Simulation summary

Task: estimate the PBE+U result for triclinic Tl₂Mn₃Te₆O₁₈ [P-1].
Answer: a-axis lattice constant 5.400 Å, unit-cell edge length b 10.06 Å and unit-cell parameter c 10.08 Å

Task: estimate the PBE result for monoclinic GeSn₅N₈ [Pm].
Answer: a-axis lattice constant 8.690 Å, unit-cell edge length b 3.403 Å, unit-cell parameter c 8.788 Å, volumetric mass density 5.714 g/cm³, mean nearest-neighbour distance 1.996 Å and angle β between the conventional lattice vectors a and c 119.5 deg

Q: What does r2SCAN give for PtAgCuAl [Pmmm] (remark: doubtful)?
A: The a-axis lattice constant is 3.553 Å.

Task: estimate the PBEsol result for tetragonal Al₂GaAs₃ [I-4m2].
Answer: a-axis lattice constant 4.016 Å, unit-cell parameter c 17.00 Å, volumetric mass density 4.220 g/cm³, mean nearest-neighbour distance 2.457 Å, shortest Al–X distance (X in the first shell) 2.457 Å and longest Al–neighbour distance in the first coordination sphere 2.459 Å

Task: estimate the PBE result for layered CoLiO₂ ([0001] axis strained uniaxially by +1%).
Answer: a-axis lattice constant 2.844 Å, unit-cell parameter c 14.15 Å, volumetric mass density 4.920 g/cm³, mean nearest-neighbour distance 1.980 Å, shortest Li–X distance (X in the first shell) 2.117 Å and longest Li–neighbour distance in the first coordination sphere 2.117 Å
Measurements on unstrained CoLiO2 (R-3m) find a density of 5.1 g/cm³. Measurements on unstrained CoLiO2 (alpha-NaFeO2 type, R-3m) find a = 2.816, c = 14.056 Å.

Q: What does PBE+U give for double perovskite RuNiY₂O₆?
A: The a-axis lattice constant is 5.294 Å, the unit-cell edge length b is 5.724 Å, the unit-cell parameter c is 9.271 Å and the angle β between the conventional lattice vectors a and c is 124.8 deg.

Task: estimate the PBEsol result for monoclinic Ge₂SiN₄ [P2₁/m].
Answer: a-axis lattice constant 7.879 Å, unit-cell edge length b 3.022 Å, unit-cell parameter c 7.911 Å, volumetric mass density 4.650 g/cm³, mean nearest-neighbour distance 1.777 Å and angle β between the conventional lattice vectors a and c 119.6 deg

Q: What does PBEsol give for orthorhombic NbTaCN [Pmm2]?
A: The a-axis lattice constant is 2.852 Å, the unit-cell edge length b is 2.976 Å, the unit-cell parameter c is 5.160 Å, the volumetric mass density is 11.37 g/cm³, the mean nearest-neighbour distance is 2.219 Å and the shortest N–X distance (X in the first shell) is 2.226 Å.

Task: estimate the PBEsol result for rhombohedral Al₆GaAs₅Sb₂ [R3m] (-0.8% (0001) biaxial strain).
Answer: a-axis lattice constant 4.081 Å, unit-cell parameter c 70.91 Å, volumetric mass density 4.139 g/cm³, mean nearest-neighbour distance 2.482 Å, shortest Al–X distance (X in the first shell) 2.459 Å and longest Al–neighbour distance in the first coordination sphere 2.654 Å

Q: What does PBEsol give for beta-Si₃N₄?
A: The a-axis lattice constant is 7.627 Å, the unit-cell parameter c is 2.911 Å, the volumetric mass density is 3.177 g/cm³ and the mean nearest-neighbour distance is 1.737 Å.
In experiments on it, a = 7.608, c = 2.911 Å (β (hP14)) and the density is 3200 kg/m³ (β).

Task: estimate the PBE result for B2 NiAl [Pm-3m] (+3% (111) biaxial strain).
Answer: a-axis lattice constant 2.939 Å, volumetric mass density 5.612 g/cm³, mean nearest-neighbour distance 2.473 Å, shortest Ni–X distance (X in the first shell) 2.473 Å, longest Ni–neighbour distance in the first coordination sphere 2.569 Å and strain perpendicular to the (111) plane -1.307 %
In experiments on unstrained NiAl (CsCl type, Pm-3m), a = 2.88 Å (298 K). In experiments on unstrained NiAl (Pm-3m), the density is 5.86 g/cm³.

Q: What does PBEsol give for alpha-CsCl [Pm-3m]?
A: The a-axis lattice constant is 4.071 Å, the volumetric mass density is 4.143 g/cm³, the mean nearest-neighbour distance is 3.526 Å, the shortest Cs–X distance (X in the first shell) is 3.526 Å and the longest Cs–neighbour distance in the first coordination sphere is 3.526 Å.
In experiments on it, a = 4.121 Å (CsCl type, 298 K, X-ray diffraction) and the density is 3.988 g/cm³ (CsCl type).

Q: What does PBEsol give for ScInN2 [R-3m] (+1.2% biaxial strain in the (0001) plane)?
A: The a-axis lattice constant is 3.291 Å, the unit-cell parameter c is 15.46 Å, the volumetric mass density is 6.451 g/cm³, the mean nearest-neighbour distance is 2.277 Å, the shortest Sc–X distance (X in the first shell) is 2.258 Å and the longest Sc–neighbour distance in the first coordination sphere is 2.258 Å.

Task: estimate the PBE result for rhombohedral Co₇AgO₈ [R-3m] ([0001] axis strained uniaxially by -1.5%).
Answer: a-axis lattice constant 5.929 Å, unit-cell parameter c 15.38 Å, volumetric mass density 6.899 g/cm³, mean nearest-neighbour distance 2.033 Å, shortest Ag–X distance (X in the first shell) 2.374 Å and longest Ag–neighbour distance in the first coordination sphere 2.374 Å

Q: What does r2SCAN give for trigonal Nb₃Hf₃C₄ [P3m1] (under an applied pressure of 8 GPa)?
A: The a-axis lattice constant is 3.169 Å, the unit-cell parameter c is 15.62 Å, the volumetric mass density is 10.54 g/cm³, the mean nearest-neighbour distance is 2.187 Å, the shortest Nb–X distance (X in the first shell) is 2.150 Å and the longest Nb–neighbour distance in the first coordination sphere is 2.156 Å.

Task: estimate the PBE+U result for FeHoO₃ perovskite.
Answer: a-axis lattice constant 5.623 Å, unit-cell edge length b 7.680 Å and unit-cell parameter c 5.296 Å
As measured, it has a = 5.591, b = 7.602, c = 5.278 Å (orthorhombic perovskite, 300 K, Pnma setting, powder X-ray diffraction, on the paper's own axes).

Q: What does PBEsol give for Ba2CoSe2O6Cl2 [Pnnm]?
A: The a-axis lattice constant is 6.768 Å, the unit-cell edge length b is 12.50 Å, the unit-cell parameter c is 5.343 Å, the volumetric mass density is 4.838 g/cm³, the mean nearest-neighbour distance is 2.015 Å and the shortest Co–X distance (X in the first shell) is 2.035 Å.
Experimentally, it has a = 6.763, b = 12.645, c = 5.387 Å (293 K, diffraction, on the paper's own axes).

Task: estimate the PBE+D3(BJ) result for Sb2Se2Te [R-3m].
Answer: a-axis lattice constant 4.109 Å, unit-cell parameter c 28.59 Å, volumetric mass density 6.305 g/cm³, mean nearest-neighbour distance 2.880 Å, shortest Se–X distance (X in the first shell) 2.817 Å and longest Se–neighbour distance in the first coordination sphere 2.817 Å
Experimentally, Sb2Se2Te (R-3m) has a = 4.12, c = 29.5 Å (hexagonal, single crystal, approximate, end of single-phase solid solution range).

Task: estimate the PBEsol result for CdSnPAs [R3m] (-0.8% uniaxial strain along [0001]).
Answer: a-axis lattice constant 4.257 Å, unit-cell parameter c 20.44 Å, volumetric mass density 5.234 g/cm³, mean nearest-neighbour distance 2.562 Å, shortest P–X distance (X in the first shell) 2.590 Å and longest P–neighbour distance in the first coordination sphere 2.646 Å

Task: estimate the PBE+D3(BJ) result for tetragonal Sn₃Cd₃Zn₂O₈ [P4mm].
Answer: a-axis lattice constant 4.025 Å, unit-cell parameter c 15.87 Å, volumetric mass density 6.148 g/cm³, mean nearest-neighbour distance 2.166 Å, shortest Sn–X distance (X in the first shell) 2.252 Å and longest Sn–neighbour distance in the first coordination sphere 2.293 Å

Q: What does PBEsol give for zinc-blende ZnS [F-43m]?
A: The a-axis lattice constant is 5.351 Å, the volumetric mass density is 4.225 g/cm³ and the mean nearest-neighbour distance is 2.317 Å.
When it is measured, a = 5.41 Å (quoted from Landolt-Börnstein) and the density is 4.08 g/cm³ (cubic).

Q: What does PBE give for rhombohedral FeLaCa₂O₆ [R-3] (-2.4% (0001) biaxial strain)?
A: The a-axis lattice constant is 5.729 Å, the unit-cell parameter c is 13.84 Å, the volumetric mass density is 4.699 g/cm³, the mean nearest-neighbour distance is 2.007 Å, the shortest Fe–X distance (X in the first shell) is 1.872 Å and the longest Fe–neighbour distance in the first coordination sphere is 1.872 Å.

Task: estimate the PBE result for orthorhombic SnSiO₄ [C222₁] ([100] axis strained uniaxially by +0.8%).
Answer: a-axis lattice constant 7.493 Å, unit-cell edge length b 7.424 Å, unit-cell parameter c 7.561 Å, volumetric mass density 3.329 g/cm³, mean nearest-neighbour distance 1.693 Å and shortest Si–X distance (X in the first shell) 1.640 Å

Q: What does PBEsol give for monoclinic Ni₂BaAs₂ [C2/m] (+1.2% (001) biaxial strain)?
A: The a-axis lattice constant is 12.24 Å, the unit-cell edge length b is 4.162 Å, the unit-cell parameter c is 4.104 Å, the volumetric mass density is 6.815 g/cm³, the mean nearest-neighbour distance is 2.531 Å and the shortest Ba–X distance (X in the first shell) is 3.388 Å.